{"compound": "HfO2Sc", "space_group": "No. 194", "method": "LDA", "density of states N(E) averaged over approximately E_F ± 0.2 eV [states/eV per atom]": 0.369}
{"compound": "rhombohedral BaTiO3", "space_group": "R3m", "system": "+2.25% uniaxial strain along [11-20], other dimensions held", "method": "optB88-vdW", "theoretical band gap E_g [eV]": 2.48, "measured": "unstrained BaTiO3 (P4mm): band gap 3.2 eV"}
{"compound": "Al7InN5P3", "space_group": "No. 6", "method": "TM", "E_form [eV per atom]": -0.67}
{"compound": "Br2Cl4PdSe2", "space_group": "No. 2", "system": "at 2 GPa", "method": "r²SCAN+rVV10", "theoretical band gap E_g [eV]": 1.50}
{"compound": "AgAl5Ti2", "space_group": "No. 38", "method": "HSE", "density of states N(E) averaged over approximately E_F ± 0.4 eV [states/eV per atom]": 0.292, "near-E_F spin polarization [%]": -7.54, "ω_max(Γ) of the simulation cell [cm-1]": 359.9, "maximum spin magnetic moment on a single atom [μB]": 0.586, "energy relative to the composition-weighted average of TiAg3 and TiAl3 in their P63/mmc forms [meV per atom]": -46.56}
{"compound": "AgInSe2SnTe2", "space_group": "No. 1", "method": "SCAN+rVV10", "volume [Å³/atom]": 30.9}
{"compound": "R-Nb2O5", "space_group": "C2/m", "method": "GGA-PBEsol", "static ε_r": 24.6, "measured": "Nb2O5 (amorphous): static permittivity 40"}
{"compound": "CuInSb", "space_group": "No. 156", "method": "HSE", "theoretical band gap E_g [eV]": 0.00}